MACE-MPA-0 (machine-learned potential) predicts that LuNbC2 (space group R-3m) has a lowest zone-centre optic mode frequency (negative when imaginary) of 126.4 cm⁻¹.

GGA-PBE predicts that HfNb2O9Pb3 (space group Cmmm, #65) (+3% uniaxial strain along [010]) has a volume per atom of 14.0 A^3/atom.

PBE+D3(BJ) gives trigonal selenium (+2.25% shear strain between [1-100] and [0001]) a mean NN distance of 2.444 Å, a shortest center-to-vertex distance in the Se coordination polyhedron of 2.443 Å and a longest Se–neighbour distance in the first coordination sphere of 2.446 Å.

PET-OMat-S (machine-learned potential) gives Li5O5Sb (space group C2/m, #12) (+3% uniaxial strain along [001], other dimensions held) a strain-induced change in total energy of 5.302 meV atom⁻¹ and a uniaxial stress σ (positive in tension) of 5.494 GPa.

Stillinger-Weber (force field) predicts that ZnCd3S4 (space group Cm) has a volume per atom of 23.5 A^3/atom.

rev-vdW-DF2 predicts that ordered Sn0.5Ge0.5Se0.75Te0.25 (space group Pm, #6) has a lattice constant a of 4.623 Å, a b of 4.079 Å, a length of lattice vector c of 11.32 Å, a theoretical density of 5.816 g/cm^3, a mean NN distance of 2.687 Å and a lattice angle β of the conventional cell of 90.64 deg.

revPBE+D3(BJ) predicts that SrAl4 (space group I4/mmm) (+1.5% uniaxial strain along [001]) (remark: doubtful) has an average DOS within approximately ±0.2 eV of the Fermi level of 0.237 states/eV per atom.

r²SCAN gives L10 FeNi (space group P4/mmm, #123) an average DOS within approximately ±0.2 eV of the Fermi level of 0.618 states/eV per atom, a spin polarization near E_F of -51.93 % and a max. atomic spin moment m_s of 2.917 μB. In the lab, FeNi (alloy, Fm-3m) shows an ordered moment of 2.6 μB (for Fe, neutron diffuse scattering).

LDA gives B20 CoGe (space group P213) a volume per atom of 11.7 A^3/atom.

PBE+D3 predicts that ordered Si2.5Ge0.5N4 (space group Pm, #6) (+3% biaxial strain in the (001) plane, other dimensions held) has a calculated band-gap energy of 3.35 eV.

GFN1-xTB (tight binding) predicts that ordered W0.5Mo0.5Se2 (space group P-6m2, #187) (-0.75% uniaxial strain along [0001]) (remark: without LO-TO splitting) has a highest Γ-point phonon frequency of 305 cm⁻¹.

GGA-PBEsol predicts that zeta-CrZn13 has a mean bond length between the Cr site and its 12 nearest neighbours of 2.562 Å.

r2SCAN+D3(BJ) predicts that F12GaRb4V (space group P-3m1, #164) (-1.5% uniaxial strain along [0001]) (remark: doubtful) has a hole eff. mass (directional harmonic avg.) of 6.522 mₑ.

PET-OMat-S (machine-learned potential) predicts that Ag3Cu3Sn2 (space group Pm, #6) has an E_form of 0.04 eV atom⁻¹.

rev-vdW-DF2 predicts that CuGeO2 (space group Cmc21, #36) (on the lattice of SnGeO2) has a net spin moment of 0.12 μB/atom.

GGA-PBEsol gives ordered PbZr0.5Ti0.5O3 (space group Imm2, #44) (+1.5% shear strain between [001] and [010]) a CBM effective mass of 0.91 mₑ.

vdW-DF predicts that α-PbO2-type germania has a volume per atom of 10.0 A^3/atom. When GeO2 (P42/mnm) is measured, the volume is 9.20 Å³/atom (diffraction).

GGA-PBE predicts that anatase-type tin dioxide (+2.4% biaxial strain in the (001) plane) has a hole eff. mass (directional harmonic avg.) of 2.562 mₑ.

LDA gives TlCl (space group Pm-3m) a hole eff. mass (directional harmonic avg.) of 0.289 mₑ. Measurements on TlCl (Pm-3m) find a hole mass of 0.98 m_e (along perpendicular to [100], polaron mass, X point, perpendicular to 100, cyclotron resonance).

GGA-PBEsol predicts that ordered GaAs0.8Sb0.2 (space group Imm2, #44) has a lattice constant a of 4.073 Å, a b of 20.34 Å, a length of lattice vector c of 5.739 Å, a theoretical density of 5.378 g/cm^3, a mean NN distance of 2.467 Å and a shortest center-to-vertex distance in the As coordination polyhedron of 2.449 Å.

GGA-PBE predicts that HfO8Si3 (space group Cmmm, #65) has a theoretical density of 5.882 g/cm^3, a mean NN distance of 1.825 Å, a lattice constant a of 6.083 Å, a b of 6.333 Å, a length of lattice vector c of 5.727 Å and a mean bond length between the Si site and its 6 nearest neighbours of 1.832 Å.

GGA-PBEsol gives InGa2B2P5 (space group I-4m2) (+1% biaxial strain in the (001) plane) a calculated band-gap energy of 0.36 eV.

LDA gives rock-salt rubidium chloride a calculated band-gap energy of 4.60 eV. As measured, RbCl (Fm-3m) has a band gap of 8.2 eV (NaCl type).

optB86b-vdW predicts that a two-dimensional (2D) nanosheet of PS3Sn has a calculated band-gap energy of 1.60 eV.